{"formula": "BiIn2O5", "sg": "C2/c", "xc": "r²SCAN", "calculated band gap [eV]": 0.0}
{"formula": "LaLuB2O6", "sg": "Pmc21", "xc": "HSE", "calculated band gap [eV]": 6.2}
{"formula": "Rh6Na11KF36", "sg": "P3", "xc": "HSE", "calculated band gap [eV]": 2.3}
{"formula": "Ta3HgCaTl3O14", "sg": "R-3m", "xc": "DD-RSH-CAM with spin-orbit coupling", "calculated band gap [eV]": 2.4}
{"formula": "Ni2GeAs", "sg": "R-3m", "xc": "r2SCAN+rVV10", "calculated band gap [eV]": 0.0}
{"formula": "Mo3Hg2I7Br", "sg": "P-1", "xc": "HSE", "calculated band gap [eV]": 2.2}
{"formula": "Ag4O2N2S", "sg": "Pna21", "xc": "r2SCANh", "calculated band gap [eV]": 1.8}
{"formula": "RbGdZnSe3", "sg": "Cmcm", "xc": "HSE", "calculated band gap [eV]": 3.0}
{"formula": "SiTe3O8", "sg": "Ia-3", "xc": "HSE", "calculated band gap [eV]": 4.8}
{"formula": "AlZn2CuTe4", "sg": "I-42m", "xc": "HSE", "calculated band gap [eV]": 2.2}
{"formula": "trirutile-type MgBi2O6", "case": "start: HSE06", "experiment": "optical gap = 1.8 eV (at an unstated temperature, on a degenerate n-type polycrystal)", "xc": "GW (G0W0 from HSE06)", "calculated band gap [eV]": 1.7}
{"formula": "ZnBa2S3", "sg": "Pnma", "experiment": "band gap = 3.18 eV (powder, optical absorption spectrum)", "xc": "HSE", "calculated band gap [eV]": 3.0}